Calculated properties

When orthorhombic TiBiO3Br (No. 62) is calculated with HSE06 hybrid DFT, the computed least direct gap is 4.21 eV, the density is 5.74 g/cm³ and the energy above competing phases is 67 meV/atom.

When rhombohedral SnGe4Te4Se (No. 160) is calculated with r2SCAN+rVV10, the formation energy is -0.12 eV/atom.

When triclinic stannous thiocyanate (Sn(SCN)2) (No. 2) is calculated with r2SCAN+rVV10, the net magnetic moment is 0.00 μB/atom.

We ran HSE06 hybrid DFT on monoclinic Ga24Zn24AsO24N23 (No. 8) and found that its computed band gap with spin-orbit coupling is 1.20 eV.

When the (124) surface of Al4AsP3 (Amm2) is calculated with r2SCAN+rVV10, the surface energy is 1.11 J/m2.

As measured, BiOF (P4/nmm) has a volume of 14.57 Å³/atom (diffraction). We ran r2SCAN meta-GGA on zavaritskite (BiOF) (P4/nmm) and found that its volume is 14.5 Å³/atom.

When monoclinic AsIO5 (No. 9) is calculated with r2SCAN meta-GGA, the bulk modulus is 37 GPa.

When the (001) surface of Mg4NiPb (P4/nbm) (no spin) is calculated with r2SCAN meta-GGA, the work function is 4.20 eV.

We ran r2SCANh on a neutral O-site vacancy (V_O) in monoclinic Ti2Sc2O7 (No. 12) (O-rich growth conditions) and found that its formation energy is 6.03 eV.

When K at an interstitial site (K_i) in tetragonal GaMg2AgTe4 (No. 121) is calculated with the study of a defect (r2SCAN+rVV10, against HSE06's band edges, with one trapped carrier's self-interaction removed), the defect's formation energy in mid-gap, under the growth that favours it is 2.16 eV and the interstitial's formation energy in mid-gap, from its element is 0.01 eV.

We ran the Bethe-Salpeter equation (on r2SCAN's bands) on trigonal Ti5PtBa6O18 (No. 156) (gap: HSE06) and found that its binding energy of the lowest singlet exciton by the Bethe-Salpeter equation is 0.865 eV, its separation of the lowest singlet from the first that isn't dark is 9 meV and its height of the lowest singlet exciton above the lowest triplet is 322.8 meV.

When monoclinic Zn3TeSe2 (No. 9) is calculated with HSE06 hybrid DFT, the computed band gap is 2.20 eV.

We ran r2SCAN meta-GGA on orthorhombic W5Ta (No. 65) and found that its shear modulus is 142 GPa and its Young's modulus is 368 GPa.

We ran r2SCAN+rVV10 on monoclinic Sn3CoCd4Ag8Se12S4 (No. 8) and found that its shear modulus is 11 GPa and its Young's modulus is 32 GPa.

We ran r2SCAN meta-GGA on the (211) surface of Th4Ru7Sb6 (Im-3m) and found that its work function is 3.72 eV.

We ran r2SCAN meta-GGA on tetragonal Ti15RhPb16O48 (No. 107) and found that its density is 7.84 g/cm³, its energy above competing phases is 15 meV/atom and its cohesive energy is 5.65 eV/atom.

When tetragonal Cd3MgS4 (No. 115) is calculated with r2SCAN meta-GGA, the electronic permittivity by r2SCAN is 4.97.

We ran r2SCAN meta-GGA on orthorhombic InAsSe (No. 62) and found that its energy of the cheapest swap of two unlike atoms is 2.10 eV.

When the (110) surface of Rh2ZnSi (Fm-3m) is calculated with r2SCAN meta-GGA, the work function is 4.98 eV.

We ran HSE06 hybrid DFT on tetragonal ZnHgS2 (No. 122) and found that its computed least direct gap is 1.62 eV and its computed band gap with spin-orbit coupling is 1.62 eV.

We ran r2SCAN+rVV10 on orthorhombic In11Sr3 (No. 71) and found that its density is 6.49 g/cm³, its cohesive energy is 2.92 eV/atom and its states at Fermi level is 0.35 per eV per atom.

When orthorhombic K2TeSe2 (No. 36) is calculated with r2SCAN meta-GGA, the electronic permittivity by r2SCAN is 7.64.

We ran r2SCAN+D4 on trigonal Pt2CuTe6 (No. 162) and found that its density is 9.19 g/cm³, its energy above competing phases is 14 meV/atom and its states at Fermi level is 0.40 per eV per atom.

We ran r2SCAN meta-GGA on monoclinic BiTl3Te (No. 11) and found that its shear modulus is 8 GPa and its Young's modulus is 20 GPa.